Within DFT-HSE06, Cs2MoOI5 [I4mm] (remark: not the ground state) is found to have a magnetic moment per atom of 0.11 μB per atom.
RbH2PO3S [Cm] was studied in MACE-MPA-0 (machine-learned potential) (remark: without LO-TO splitting), where its top zone-centre optical mode equals 2703 cm⁻¹.
Within DFT-HSE06, Hf3VP4 [P3m1] is found to have a magnetic moment per atom of 0.26 μB per atom.
Within PET-OMat-S (machine-learned potential), HfTiCu4Al2 [P-6m2] is found to have a frequency of the lowest Γ-point optical mode (negative values denote imaginary frequencies) of 112.0 cm⁻¹.
Within DFT-HSE06, ordered Cd0.6Zn0.4S0.2Te0.8 [Imm2] (remark: doubtful: it includes the strain energy of another functional's geometry) is found to have a ΔH_f of -0.62 eV per atom.
Within DSH, ordered Ba0.5Sr0.5MoO4 [Pm] ((100) plane strained biaxially by -0.8%) is found to have a calculated band-gap energy of 7.62 eV. Measurements on Ba0.5Sr0.5MoO4 (alloy, I41/a) find a band gap of 4.71 eV (nanostructure, UV-visible absorption).
ordered PdIn0.5Ga0.5 [P4/mmm] was studied in TPSS, where its ΔH_f equals -0.58 eV per atom.
Within r²SCAN+D3(BJ), ordered Zn0.5Cd0.5N2F2 [C2/m] is found to have a mixing enthalpy with respect to C2/m ZnN2F2 and C2/m CdN2F2 of 7.563 meV/atom.
Within PET-MAD-S 1.6 (machine-learned potential), KGaPH [P3m1] is found to have a polycrystalline shear modulus in the Voigt-Reuss-Hill approximation of 28.71 GPa, a VRH-averaged elastic modulus E of 69.71 GPa, a C11 of 109.0 GPa, a C12 of 25.94 GPa, a C13 of 20.48 GPa and a C33 of 46.12 GPa.
Within HSEsol+SOC, InSnSb [P3m1] (ε_[0001] = -0.75%, uniaxial) is found to have a cell volume per atom of 28.1 Å³ per atom.
pyrite-type SiO2 [Pa-3] was studied in DFT-r2SCAN, where its cell volume per atom equals 7.3 Å³ per atom. Experiment gives SiO2 (P3221) a volume of 12.56 Å³/atom (298 K, diffraction).
B4AsP3 [P-43m] was studied in DFT (LDA), where its ΔH_f equals -0.34 eV per atom.
Y6AlSn [P4/mmm] was studied in PET-OMAD-S (machine-learned potential), where its ΔH_f equals -0.35 eV per atom.
Within PET-MAD-S 1.6 (machine-learned potential), Ca2BiSb2 [Immm] (+2.4% biaxial strain in the (100) plane, other dimensions held) (remark: without LO-TO splitting) is found to have a top zone-centre optical mode of 159 cm⁻¹.
SnSi7Ge2 [Cm] was studied in PET-OMAD-S (machine-learned potential), where its cell volume per atom equals 21.7 Å³ per atom.
Within r²SCAN+SOC, WRu3 [P4/mmm] (remark: doubtful) is found to have a Fermi velocity averaged over the Fermi surface of 4.643 10⁵ m/s.
Within v2-sregTM, Cs2SiF6 [Fm-3m] is found to have a calculated minimum direct band gap of 7.061 eV.
MgCdZnO3 [P3m1] (ε_[1-100] = -0.75%, uniaxial) was studied in r²SCAN-L, where its calculated minimum direct band gap equals 0.727 eV.
δ-GaSe [P63mc] (+2% uniaxial strain along [11-20]) was studied in evGW0@r²SCAN, where its calculated minimum direct band gap equals 2.010 eV. In experiments on GaSe (P63mc), the band gap is 3.5 eV (film, 1 layer, 77 K, scanning tunnelling spectroscopy).
HfSeH2 [R3m] was studied in BLYP, where its θ_D from the mean sound velocity equals 377.9 K.
Fe6Al3VSi2 [Cmmm] (ε_[001] = +0.8%, uniaxial) was studied in DFT-PBEsol, where its frequency of the lowest Γ-point optical mode (negative values denote imaginary frequencies) equals 186.9 cm⁻¹.
Within r²SCAN+D3(BJ), ordered Ga0.5Al0.5Te0.125Se0.875 [P3m1] (ε_[11-20] = -2%, uniaxial) is found to have a calculated band-gap energy of 0.73 eV.
RuIr2 [I4/mmm] was studied in DFT-PBEsol, where its cell volume per atom equals 13.8 Å³ per atom.
Within DFT-PBEsol, Ca2HgO2Cl2 [C2/m] is found to have a conduction-band effective mass of 0.62 m₀.
Within DFT-r2SCAN, NiAg7 [Fm-3m] is found to have an electron-phonon coupling constant λ of 0.095 and an electron mean free path at 300 K of 45.76 nm.
ordered Al0.6Ga0.4As [R3m] was studied in MACE-MPA-0 (machine-learned potential), where its frequency of the lowest Γ-point optical mode (negative values denote imaginary frequencies) equals 43.35 cm⁻¹.
ordered In0.25Al0.75P0.75Sb0.25 [Pmm2] ((001) plane strained biaxially by +3%) was studied in DFT-HSE06, where its cell volume per atom equals 24.4 Å³ per atom.
CuO [P42/mmc] was studied in DFT-PBEsol, where its bulk resistivity × MFP, basal plane equals 15.73 10⁻¹⁶ Ω m² and its out-of-plane (c-axis) ρλ product equals 8.010 10⁻¹⁶ Ω m².
Within vdW-DF3-opt2, NaMg2InSe2S2 [Fmm2] is found to have a ΔH_f of -1.13 eV per atom.
Within DFT-r2SCAN, La2P [Pnnm] (remark: without LO-TO splitting) is found to have a top zone-centre optical mode of 266 cm⁻¹.
Ta5Pt [Cmmm] (same cell size and shape as V5Pt) was studied in PET-OMat-S (machine-learned potential) (remark: without LO-TO splitting), where its top zone-centre optical mode equals 274 cm⁻¹.
Sc2AlN3 [I4/mmm] (+2.25% uniaxial strain along [001]) was studied in GAM, where its cell volume per atom equals 10.9 Å³ per atom.